Calculated properties

Formula	Space group	Case	experiment	Theory	Remark	Result
orthorhombic Hf₃Si₃As₂Te	Pnma	-	-	r²SCAN	-	D_calc 8.88 g/cm3; energy above the lowest-energy combination of other phases 95 meV atom⁻¹; E_coh 5.25 eV atom⁻¹; DOS at EF 0.23 per eV per atom
monoclinic Cu₃TaPo₃Se	Cm	-	-	r²SCAN	-	net spin moment 0.00 Bohr magnetons per atom
Mg30HgZnSe32	Pm-3m	-	-	r2SCAN+rVV10	-	enthalpy of formation -1.39 eV atom⁻¹
orthorhombic Sn₈PdSrBa₆O₂₄	Amm2	-	-	r2SCANh	-	volume 13.9 Å³ per atom
trigonal Ga₆CuNi₃	P3m1	-	-	r²SCAN	-	enthalpy of formation -0.35 eV atom⁻¹
fcc copper(111) surface	-	-	-	r²SCAN	-	r2SCAN-calculated hydrogen adsorption energy ΔE_H -0.30 eV; E_ads of CO (r2SCAN) -0.94 eV; r2SCAN adsorption energy of H relative to that of CO 0.64 eV
rhombohedral NiLa₂GeO₆(011̄8) surface	R3̄	-	-	r²SCAN	-	surface energy γ 1.39 J/m^2
tetragonal Ba₇PbO₁₆	I4/mmm	-	-	HSE06	-	computed band-gap energy 3.97 eV
monoclinic V₂Ti₄TlO₄N₄	P2₁/m	without spin polarization	-	r²SCAN	-	volume 11.6 Å³ per atom
monoclinic ordered Mg₀.₅Cd₀.₅As₂(100) surface	P2₁/c	-	-	r²SCAN	-	surface energy γ 0.39 J/m^2
GaAlN2	R3m	-	-	HSE06	-	enthalpy of formation -1.01 eV atom⁻¹
tetragonal LaCa₄Sr₈Ba₄AsS₁₆	I4/m	-	-	r2SCAN+rVV10	-	volume 27.7 Å³ per atom
hexagonal WSi₂N₄	P6₃/mmc	-	-	r2SCAN+rVV10	-	modulus of rigidity 101 GPa; Young's modulus (Y) 245 GPa
hexagonal Zn₃Mg₄O₇	P6₃	-	-	HSE06	or more	minimum vertical separation between the two lowest conduction bands near the CBM (HSE06) 3 eV
orthorhombic Ti₃ScN₄(201) surface	Cmmm	-	-	r²SCAN	-	surface energy γ 1.46 J/m^2
RbSc(CO3)2	R-3	(0001) surface	-	r²SCAN	-	surface energy γ 0.33 J/m^2
rhombohedral Ba₃Na₂O₄(0001) surface	R3̄m	-	-	r2SCAN+rVV10	about 0.6 eV more on a face of like energy	ionisation potential from a semi-local functional 2.70 eV; E_vac − E_CBM (semilocal DFT) -0.12 eV
orthorhombic RaSiSe₃	Pnma	-	-	r²SCAN	-	D_calc 5.51 g/cm3; energy above the lowest-energy combination of other phases 42 meV atom⁻¹
Lu12AuTa3O28	P2	-	-	r2SCANh	-	computed band gap with SOC 2.48 eV; D_calc 9.82 g/cm3; energy above the lowest-energy combination of other phases 29 meV atom⁻¹
orthorhombic Hf₃MgN	Cmcm	-	-	r²SCAN	-	computed band-gap energy 0.00 eV
orthorhombic FeAsO₄ (iron(III) arsenate)	Pnma	-	FeAsO4 (P21/c): formation enthalpy = -899 kJ/mol, or -1.553 eV/atom (298.15 K, calorimetry)	r2SCAN+U+rVV10	-	enthalpy of formation -1.51 eV atom⁻¹
Mn3B	Cmcm	-	-	r²SCAN	-	modulus of rigidity 117 GPa; Young's modulus (Y) 261 GPa
rhombohedral MgCrO₄ (magnesium chromate(VI))	R3̄c	-	MgCrO4 (Cmcm): volume = 11.78 Å³/atom (diffraction)	r²SCAN	-	volume 13.7 Å³ per atom
trigonal BiSe₂ (bismuth diselenide)	P3̄m1	-	-	rev-vdW-DF2	-	D_calc 7.55 g/cm3; energy above the lowest-energy combination of other phases 141 meV atom⁻¹; DOS at EF 0.66 per eV per atom